Calculated properties

Within r²SCAN, LaOBr (P4/nmm) is found to have a lattice parameter along the a axis of 4.142 Å and a lattice parameter c of 7.647 Å. In the lab, it shows a = 4.14, c = 7.36 Å (PbFCl type).

LiSrBO3 (P21/c) was studied in r²SCAN+D4, where its lattice parameter along the a axis equals 6.394 Å, its cell parameter along the b axis equals 6.721 Å, its lattice parameter c equals 7.580 Å and its lattice angle β equals 121.88 deg. As measured, LiSrBO3 (P21/c) has a = 6.476, b = 6.684 Å (diffraction, on the paper's own axes).

K2Ce(PO4)2 (I41/amd) was studied in BEEF-vdW, where its lattice parameter along the a axis equals 6.965 Å and its lattice parameter c equals 17.905 Å. Experiment gives K2Ce(PO4)2 (I41/amd) a = 7.032, c = 16.68 Å (diffraction).

perovskite potassium magnesium fluoride was studied in vdW-DF3-opt2, where its lattice parameter along the a axis equals 3.997 Å. In experiments on it, a = 3.986 Å (diffraction).

strontiofluorite (strontium fluoride) was studied in RPBE, where its lattice parameter along the a axis equals 5.964 Å. In the lab, SrF2 (Fm-3m) shows a = 5.8 Å (300 K).

Within revPBE+D3, monoclinic potassium chlorate is found to have a lattice parameter along the a axis of 4.756 Å, a cell parameter along the b axis of 5.678 Å, a lattice parameter c of 7.072 Å and a lattice angle β of 108.49 deg. In experiments on it, a = 4.657, b = 5.591, c = 7.099 Å (single crystal, single-crystal X-ray diffraction, on the paper's own axes).

Within vdW-DF2, In₃La (Pm3̄m, no. 221) is found to have a lattice parameter along the a axis of 4.979 Å. In experiments on it, a = 4.739 Å.

Within r²SCAN+rVV10, half-Heusler CdLiP (F4̄3m, no. 216) is found to have a lattice parameter along the a axis of 6.068 Å. Experiment gives it a = 6.1 Å (MgAgAs type).

BiCsGeS₄ (P2₁/c, no. 14) was studied in rev-vdW-DF2, where its lattice parameter along the a axis equals 6.575 Å, its cell parameter along the b axis equals 6.847 Å, its lattice parameter c equals 19.033 Å and its lattice angle β equals 111.86 deg.

Ba3Sr2Ti5O15 (C2/m) was studied in revTPSS, where its lattice parameter along the a axis equals 16.807 Å, its cell parameter along the b axis equals 5.608 Å, its lattice parameter c equals 6.867 Å and its lattice angle β equals 105.80 deg.

Cr₂Ca₃Si₃O₁₂ garnet was studied in PBE0, where its lattice parameter along the a axis equals 11.999 Å. Experimentally, it has a = 11.999 Å (garnet, 299 K, X-ray diffraction).

Cd₆Yb (I23, no. 197) was studied in HSEsol, where its lattice parameter along the a axis equals 15.520 Å. Experimentally, it has a = 15.638 Å (diffraction).

cubic Laves phase V₂Zr was studied in BLYP, where its lattice parameter along the a axis equals 7.426 Å. Experiment gives it a = 7.448 Å (MgCu2 type (C15)).

Within revPBE+D3, KBaB5O9 (P21/c) is found to have a lattice parameter along the a axis of 6.735 Å, a cell parameter along the b axis of 14.586 Å, a lattice parameter c of 8.461 Å and a lattice angle β of 104.69 deg.

hydrogen trititanate (C2/m, no. 12) was studied in vdW-DF2, where its lattice parameter along the a axis equals 16.396 Å, its cell parameter along the b axis equals 3.782 Å, its lattice parameter c equals 9.702 Å and its lattice angle β equals 98.59 deg.

bcc niobium was studied in OFR2, where its lattice parameter along the a axis equals 3.293 Å. Experiment gives it a = 3.3 Å (body-centred cubic, 300 K, X-ray diffraction).